First-principles data

compound  space group  system  functional  calculated band gap [eV]  measured
TbLaTe6  -  sheet, +1.6% biaxial strain in its plane  GGA-PBEsol  0.00  -
InGaAlN3  P3m1  +2.25% biaxial strain in the (0001) plane  GGA-PBEsol  0.63  -
Cu2Se  Pn-3m  -  GGA-PBE  1.49  Cu2Se (phase not stated): band gap = 1.2 eV (298 K, direct)
Ti₂MoCo  P4/mmm  -  GGA-PBE  0.00  -
Si2CSn  Pmm2  at 3 GPa  optB86b-vdW  0.00  -
SbGaSeTe₂  R3m  -  PBE+D3(BJ)  0.00  -
AuCuSn2  P-3m1  -4.5% uniaxial strain along [1-100], other dimensions held  GGA-PBE  0.00  -
SrZrO₃  Imma  -  HSEsol  2.63  -
Sn₂Si₃C₂Ge₃  R3m  +2.4% biaxial strain in the (0001) plane  r2SCAN meta-GGA  0.00  -
Sr₂PbZrO₆  P4/mmm  at 4.5 GPa  HSE06@PBE  2.17  -
Ge₃Bi₂Se₃Te₃  C2/m  -  HSE06 hybrid DFT  0.00  -
KBiSn₂O₆  Amm2  +2% uniaxial strain along [010]  GGA-PBE  0.87  -
K2P4S7  C2/c  -  r2SCAN meta-GGA  1.74  -
PtPdAuCd  P2/m  -  SCAN  0.00  -
Cs₂SnICl₅  I4mm  -  HSE06@PBE  2.65  -
Cd₂SSe  R3m  -  HSE06@PBE  1.40  -
Mg₄SSe₃  Cc  -  HSE06@PBE  3.69  -
InAlN₂  P3m1  +2% biaxial strain in the (0001) plane  HSEsol  1.92  Al0.5In0.5N (alloy, wurtzite, P63mc): optical gap = 2.56 eV (film, sputtered on sapphire, degenerate n-type 10^20-10^21 cm-3, Burstein-Moss shifted)
CdZnSSe  Pmm2  -  optB86b-vdW  0.81  Cd0.5Zn0.5S0.5Se0.5 (wurtzite, P63mc): band gap = 2.43 eV (film, 300 K, optical transmission)
CsInCl₄  P4₂/nmc  -2.25% biaxial strain in the (001) plane  HSE06@PBE  5.12  -
WMo3SeTe7  -  sheet, +1% biaxial strain in its plane  GGA-PBEsol  0.00  -
2H-SnS₂  P-3m1  -  r2SCANh  2.09  band gap = 2.22 eV (hexagonal, 300 K)
Hg₃Zn₃S₅Se  P3m1  +2% biaxial strain in the (0001) plane, other dimensions held  HSE06 hybrid DFT  0.64  -
Zr₂SnSiO₈  I-4m2  -  GGA-PBEsol  3.31  -
Ba₂TiTaO₆  P4/mmm  +2.25% shear strain between [100] and [001]  r2SCAN meta-GGA  0.00  -
rutile SnO2  P42/mnm  -1% biaxial strain in the (110) plane  DFT-LDA  1.15  unstrained SnO2 (P42/mnm): band gap = 3.6 eV (bulk)
Ga4SeS3  P3m1  -1.6% biaxial strain in the (0001) plane  GW (G0W0 from PBE)  2.35  -
GeSb2SeTe3  -  sheet, +2% uniaxial strain along a shortest lattice vector  PBE0@PBE  1.50  -
Ti3VAl2C2  P3m1  +1% biaxial strain in the (0001) plane  DFT-LDA  0.00  -
GaS  P6₃mc  +3.38% shear strain between [1-100] and [11-20]  HSE06@PBE  2.09  unstrained GaS (phase not stated): band gap = 2.53 eV (single crystal, 298 K, indirect)
HfTi₃O₈  Immm  -  PBE0  4.15  -
WMoS4  P-6m2  on the lattice of WVS4  GGA-PBEsol  0.63  unstrained WMoS4 (alloy, P63/mmc): band gap = 1.4 eV (photoluminescence at ambient conditions)